DFT results

SrTiH4 [R-3m], at 6 GPa by PBEsol → calculated band gap 0.00 eV
tetragonal rutile VO2, -3% uniaxial strain along [110] by PBEsol → density of states within about 0.2 eV of the Fermi level 0.504 states/eV per atom, spin polarisation near the Fermi level 90.53 %, largest spin moment on one atom 1.046 μB, energy relative to the unstrained cell 13.97 meV/atom, uniaxial stress, positive in tension -15.35 GPa
NaLa2TaO6 [P21/c] by HSE06 → calculated band gap 5.72 eV
UPdSb2 [P4/nmm] by r2SCAN (remark: not the ground state; doubtful) → volume 23.8 Å³/atom
CeGa [Pm-3m] by OFR2 → net moment 0.43 μB/atom
Hg2Mg3S4Se [R3m] by mBJ → mean electron mass 0.27 m_e
LiSc2BiO6 [R3], -2.25% biaxial strain in the (0001) plane by BEEF-vdW → hole mass (harmonic mean over directions) 1.878 m_e, energy relative to the unstrained cell 10.51 meV/atom, mean in-plane stress, positive in tension -5.879 GPa
PbZnSSe [R3m] by PET-OMAD-S (machine-learned potential) → lowest optical phonon at the zone centre (negative if imaginary) -30.81 cm⁻¹
ZrPtSi [P-62m] by BLYP → energy of formation -0.95 eV/atom
CaInSi [P63/mmc], at 2 GPa by r2SCAN+SOC → density of states within about 0.2 eV of the Fermi level 0.378 states/eV per atom
AsO2 [Pmna], at 6 GPa by HSE06+D3(BJ) → calculated band gap 0.00 eV
C28H12F4N4O2S2 [P-1] by HSE06+D3 → calculated smallest direct gap 0.774 eV
Mg3Y2Co2 [Cmmm], +2.4% shear strain between [100] and [010] by r2SCAN → mean distance to the nearest neighbour 2.719 Å, shortest distance from Co to its first shell of neighbours 2.210 Å, longest distance from Co to its first shell of neighbours 2.233 Å
Ga3Sc5N7P [P3m1] by SG4 → calculated band gap 0.00 eV
VPO5 [P4/nmm], started as P4/nmm by PBEsol → energy of formation -2.31 eV/atom; vs expt.: VPO5 (phase not stated): formation enthalpy -1658.5 kJ/mol (298 K)
RbUF6 [R-3] by SevenNet-0 (machine-learned potential) → volume 19.2 Å³/atom
KCaTi2O6 [P4/mmm] by LDA → density of states within about 0.2 eV of the Fermi level 0.440 states/eV per atom
NbSn2 [Fddd] by r2SCAN → volume 22.5 Å³/atom; vs expt.: volume 22.12 Å³/atom (diffraction)
W2Pt3 [I4/mmm] by BEEF-vdW → energy of formation -0.20 eV/atom
Au3AgPb4 [R3], on the lattice of Au3AgSn4 by PBEsol → density of states within about 0.2 eV of the Fermi level 0.395 states/eV per atom
ScNiCr2O6 [R3], -1.2% uniaxial strain along [11-20] by PBEsol → volume 9.7 Å³/atom
CoPt5 [Amm2] by r2SCAN → volume 14.9 Å³/atom
Co3Ir2Si5 [C2/m] by PBEsol → volume 11.8 Å³/atom
Ru2PdNi3GeSi2 [Amm2], Amm2 order with 33% unlike pairs by r2SCAN → density of states within about 0.4 eV of the Fermi level 0.517 states/eV per atom, energy relative to the Amm2 order with 67% unlike pairs -16.57 meV/atom
Mn6O [P-31m] by CHGNet 0.3.0 (machine-learned potential) (remark: doubtful: it relaxed to a cell whose proportions differ from the given one's by over 8%) → volume 10.3 Å³/atom
RbBrCl2 [R-3m] by GW (G0W0 from PBE) → calculated smallest direct gap 5.287 eV
NbIrSi [F-43m] by PET-OMat-S (machine-learned potential) → volume 17.6 Å³/atom; vs expt.: NbIrSi (Pnma): volume 14.76 Å³/atom (diffraction)
ZrPt7 [Fm-3m], -1.5% uniaxial strain along [111] by r2SCAN → volume 15.8 Å³/atom
Mn3FeAl4 [P4/mmm], -3% uniaxial strain along [001] by PBEsol → energy relative to the unstrained cell 3.498 meV/atom, uniaxial stress, positive in tension -2.722 GPa
Li4HgP2 [R-3m] by MACE-MPA-0 (machine-learned potential) → lowest optical phonon at the zone centre (negative if imaginary) 29.30 cm⁻¹
Pt2AuSn4 [R-3m], +3% biaxial strain in the (0001) plane by r2SCAN → strain normal to the (0001) plane -1.782 %
Fe2Ni9Ge [P4/mmm] by MACE-MPA-0 (machine-learned potential) (remark: without LO-TO splitting) → top optical phonon 266 cm-1